Ba₅(BO₃)₃Br (C222₁, orthorhombic) / r²SCAN / formation energy: -3.00 eV per atom
Ca₄TiN₄ (P1̄, triclinic) / r²SCAN / formation energy: -1.35 eV per atom
Gd2CdPb2 (P4/mbm) / r²SCAN / formation energy: -0.49 eV per atom
lithium magnesium orthosilicate (I4̄2m, tetragonal) / GGA-PBEsol / formation energy: -2.62 eV per atom
VMnSb₄ (I422, tetragonal) / r²SCAN / formation energy: -0.03 eV per atom
RbCr(C₂O₄)₂·2H₂O (C2/m, monoclinic) / r2SCAN+U / formation energy: -1.46 eV per atom
BiSbO₃ (Imma, orthorhombic) / GGA-PBE / formation energy: -1.22 eV per atom
TlC₈F (P3, trigonal), ISPIN = 1 / r2SCAN+rVV10 / formation energy: -0.35 eV per atom
Ge₅Sb₂Te₅ (Cm, monoclinic) / r2SCAN+D4 / formation energy: -0.02 eV per atom
HoPd₃Au₃Hg (R3̄m, rhombohedral) / vdW-DF3-opt2 / formation energy: -0.46 eV per atom
NbBe2H9 (P1) / PBE0 / formation energy: -0.06 eV per atom
PbYCuSe₃ (Cmcm, orthorhombic) / r²SCAN / formation energy: -1.19 eV per atom
Ba₅(O₂)₄(OH)₂ (C2, monoclinic) / r²SCAN / formation energy: -2.03 eV per atom
Mn₄CuAu (P4/mmm, tetragonal) / r²SCAN / formation energy: -0.22 eV per atom
CsBaF₃ (R3c, rhombohedral) / HSE / formation energy: -3.47 eV per atom
rubidium lead trichloride (Amm2, orthorhombic) / r2SCAN+rVV10 / formation energy: -1.76 eV per atom
EuYAl₂O₆ (Pmn2₁, orthorhombic) / r²SCAN / formation energy: -3.46 eV per atom
NaCo₃O₆ (Cm, monoclinic) / r2SCAN+U / formation energy: -1.20 eV per atom
rock-salt indium monotelluride / r²SCAN / formation energy: -0.39 eV per atom [experimental value: InTe (I4/mcm): formation enthalpy -71.2 kJ/mol, or -0.369 eV/atom (298.15 K, direct synthesis in a calorimetric bomb)]
HfPtCu (Cmcm, orthorhombic) / r²SCAN / formation energy: -0.82 eV per atom
AcSbO (P4/nmm), no spin / r²SCAN / formation energy: -2.12 eV per atom
Ba₂Cu₆S₅ (P4̄m2, tetragonal) / r²SCAN / formation energy: -0.78 eV per atom
ZrVN (P4/nmm, tetragonal) / GGA-PBE / formation energy: -1.20 eV per atom
Cs2NaAgF6 (Fm-3m) / r²SCAN / formation energy: -2.37 eV per atom
Sn₂OI₂ (C2/m, monoclinic) / r2SCAN+rVV10 / formation energy: -0.80 eV per atom
U3O6F (P21/m) / r²SCAN / formation energy: -3.65 eV per atom
manganese pyroarsenate (P3̄1m, trigonal) / r2SCAN+U / formation energy: -1.70 eV per atom
LiMg₃Sn₂ (Pn3̄m, cubic) / GGA-PBE / formation energy: -0.19 eV per atom
Be₇B₃O₇N₃ (Pmm2, orthorhombic) / GGA-PBE / formation energy: -2.20 eV per atom
zirconium diboride (I4₁/amd, tetragonal) / GGA-PBE / formation energy: -0.96 eV per atom [experimental value: ZrB2 (AlB2 type (C32), P6/mmm): formation enthalpy -326.6 kJ/mol]
Mn3Ni4Al (I4/mmm) / GGA-PBEsol / formation energy: -0.18 eV per atom
half-Heusler LiCaP (F4̄3m, cubic) / r²SCAN / formation energy: -1.11 eV per atom